Simulation summary

Compound	Space group	System	Functional	Remark	Result	measured
trigonal NbTiCrN3	P3m1	-3% equibiaxial strain in (0001), other strain components zero	DFT-PBE	-	avg. NN distance r_NN 2.074 Å; shortest bond length from Cr to its first coordination sphere 2.024 Å; longest Cr bond length in the first coordination shell 2.050 Å	-
trigonal ordered W0.5Mo0.5SeTe	P3m1	-2.4% [1-100] uniaxial strain	PBE+D3(BJ)	-	mean transverse strain ε_trans 0.435 %	-
tetragonal SnTiCa2O6	P4/mmm	-	DFT-PBEsol	-	ΔE_f -2.69 eV per atom	-
monoclinic Y4P3F3	P2/m	-	PBE0@PBE	-	theoretical bandgap energy 1.44 eV	-
tetragonal Ni2AsBr	P-4m2	-	DFT-r2SCAN	without LO-TO splitting	top zone-centre optical mode 328 cm-1	-
NaCl-type BaSe	-	-	PET-MAD-S 1.6 (machine-learned potential)	-	atomic volume 36.5 Å^3/atom	volume = 35.94 Å³/atom (diffraction)
2H-SnS2	-	-3.6% (0001) biaxial strain	PET-OMat-S+D3(BJ) (machine-learned potential)	-	atomic volume 22.0 Å^3/atom	-
tetragonal GaZn2CuS4	I-42m	+1% [001] uniaxial strain	DFT-r2SCAN	-	total (electronic + ionic) dielectric constant 9.1	-
cubic perovskite TiBaO3	-	optimization started from an orthorhombic Pmmm cell	DFT-r2SCAN	-	theoretical minimum direct energy gap 2.280 eV	band gap = 3.41 eV (thermal gap from high-temperature equilibrium conductivity (above 600 C), conductivity minimum vs PO2)
Zr5C2N3	R-3m	-	DFT-PBE	-	ΔE_f -1.47 eV per atom	-
Hf2Au	I4/mmm	+1.5% biaxial strain in the (001) plane, other dimensions held	DFT-PBE	-	density of states N(E) averaged over approximately E_F ± 0.2 eV 0.388 states/eV per atom; avg. Fermi velocity v_F 4.540 10⁵ m/s; energy relative to the unstrained structure 7.884 meV atom⁻¹; avg. in-plane stress (+ = tension) 4.120 GPa	-
orthorhombic ordered Ge0.25Si0.75O2	Cmmm	-	PET-OMAD-S (machine-learned potential)	-	atomic volume 8.2 Å^3/atom	-
trigonal Al2NP	P3m1	+2.4% equibiaxial strain in (10-10), other strain components zero	SCAN	-	energy relative to the unstrained structure 14.28 meV atom⁻¹; avg. in-plane stress (+ = tension) 6.647 GPa	-
tetragonal RhMnNaF6	P42nm	-	PBE+U	-	ΔE_f -2.53 eV per atom	-
tetragonal ordered Sc0.5In0.5N	P4/mmm	pressure: 3 GPa	SevenNet-0 (machine-learned potential)	-	atomic volume 12.1 Å^3/atom	-
cubic AuLiSb	F-43m	-	DFT-PBEsol	-	atomic volume 21.1 Å^3/atom	-
trigonal SnTiSe4	P-3m1	+1.5% (0001) biaxial strain	PBE+D3(BJ)	-	density of states N(E) averaged over approximately E_F ± 0.2 eV 0.212 states/eV per atom; energy relative to the unstrained structure 3.443 meV atom⁻¹; avg. in-plane stress (+ = tension) 1.765 GPa	-
tetragonal PbAl2SrO6	P4/mmm	in the BaAl2PbO6 lattice	r²SCAN+rVV10	doubtful: the average over energy may be far from the value at the Fermi level itself, and can even change the other way	density of states N(E) averaged over approximately E_F ± 0.2 eV 0.540 states/eV per atom	-
tetragonal Sn2PbSrO6	I-42m	-	PBE+D3	-	ΔE_f -1.74 eV per atom	-
trigonal MoNbSSe3	P3m1	-	rev-vdW-DF2	-	ΔE_f -0.86 eV per atom	-
NaLiO8Cl2	Amm2	+2.4% biaxial strain in the (100) plane	DFT-PBE	-	energy relative to the unstrained structure 0.352 meV atom⁻¹; avg. in-plane stress (+ = tension) 0.512 GPa	-
orthorhombic MnCrCs2F10	Pmc21	-	PBE+U	-	ΔE_f -2.85 eV per atom	-
tetragonal VSrO2Se	P4/mmm	in the SrNbO2Se lattice	revPBE	-	density of states N(E) averaged over approximately E_F ± 0.2 eV 0.353 states/eV per atom	-
trigonal HfO2	P3121	-	revPBE	-	atomic volume 24.9 Å^3/atom	HfO2 (P21/c): volume = 11.53 Å³/atom (diffraction)